Computed values

MACE-MPA-0 (machine-learned potential) gives orthorhombic WTiV2Si4 (tungsten titanium vanadium silicide) [Pmm2] (remark: doubtful: it relaxed to a cell whose proportions differ from the given one's by over 8%) a volume of 13.7 Å³ per atom.
GGA-PBEsol predicts that tetragonal TlGaTe2 (thallium gallium telluride) [I4/mcm] (-3% uniaxial strain along [001]) has a mean transverse strain of 0.925 %.
Measurements on Ti (P63/mmc) find a volume of 17.66 Å³/atom (diffraction). CHGNet 0.3.0 (machine-learned potential) predicts that α-Ti has a volume of 17.4 Å³ per atom.
GGA-PBE predicts that hexagonal Y3Fe3Ge2Si [P63/mmc] has a volume of 18.8 Å³ per atom.
DFT-LDA gives cubic ordered Cd0.25Hg0.75Te [P-43m] a shear modulus (Hill average) of 13.88 GPa, a Young's modulus (Hill average) of 38.17 GPa, an elastic constant C11 of 61.25 GPa, an elastic constant C12 of 45.51 GPa, an elastic constant C44 of 20.30 GPa and a Poisson's ratio (Hill average) of 0.375.
GGA-PBE predicts that trigonal Cu2AlGaO4 (copper aluminum gallium oxide) [P-3m1] has an electron effective mass of 0.52 electron masses.
GGA-PBE predicts that tetragonal Ba-Ga compound BaGa2 [P4/nmm] has a volume of 29.2 Å³ per atom.
DFT-LDA predicts that hexagonal YPbAsI2 [P-6m2] has a calculated band gap of 0.66 eV.
r²SCAN predicts that orthorhombic ScVSi2 (scandium vanadium silicide) [Pmc21] (+4.5% uniaxial strain along [001]) has a density of states within about 0.2 eV of the Fermi level of 0.366 states/eV per atom.
Measurements on unstrained MoP (P-6m2) find a volume of 14.35 Å³/atom (diffraction). optB88-vdW predicts that hexagonal MoP (-2.4% biaxial strain in the (0001) plane) has a volume of 14.3 Å³ per atom.
DFT-LDA predicts that trigonal In4TeSeS2 [P3m1] (remark: doubtful: the gap is so narrow that the bands may be inverted) has an electron effective mass of 0.05 electron masses.
MS2 predicts that LiCo3C [Pm-3m] (no spin) has a volume of 9.9 Å³ per atom.